Calculated properties

Task: estimate the RPBE result for Li4CoAuIn2 (No. 160).
Answer: density of states within about 0.2 eV of the Fermi energy 0.539 states/eV per atom, degree of spin polarisation around EF -23.23 % and largest single-site spin moment (m_max) 0.589 Bohr magnetons

Q: What does GGA-PBEsol give for ilmenite-type MnGeO3 (R-3) (+0.8% biaxial strain in the (0001) plane) (remark: doubtful)?
A: The calculated Eg (direct) is 1.055 eV.

Q: What does r²SCAN+rVV10 give for EuPd2 (No. 227)?
A: The total magnetic moment per atom is 2.35 μB per atom.
As measured, it has a net moment of 2.33 μB/atom (by magnetisation measurements, on a single crystal).

Task: estimate the HSE result for InTe (No. 12) (remark: doubtful: the step to a band edge, which was taken from another method's bands, may not hold here).
Answer: calculated Eg 0.55 eV
In experiments on InTe (tetragonal TlSe-type, I4/mcm), the band gap is 0.4 eV (77 K, scanning tunnelling spectroscopy).

Task: estimate the GW (G₀W₀@PBE) result for 4H-SiC (+1.2% (0001) biaxial strain).
Answer: calculated Eg 3.04 eV
In experiments on unstrained SiC (4H, P63mc), the band gap is 3.2 eV (300 K).

Q: What does GGA-PBEsol give for CuAu-ordered In0.5Ga0.5Sb?
A: The VRH shear modulus G is 23.22 GPa, the Young's modulus (Voigt–Reuss–Hill average) is 59.72 GPa, the elastic tensor component C11 is 79.33 GPa, the elastic tensor component C12 is 24.27 GPa, the elastic tensor component C13 is 35.73 GPa and the elastic tensor component C33 is 68.80 GPa.

Task: estimate the DFT-LDA result for TaW3S8 (No. 187) (remark: doubtful: it includes the strain energy of another functional's geometry).
Answer: enthalpy of formation -1.06 eV per atom

Q: What does rev-vdW-DF2 give for TaMoS2Te2 (No. 187)?
A: The density of states within about 0.2 eV of the Fermi energy is 0.724 states/eV per atom.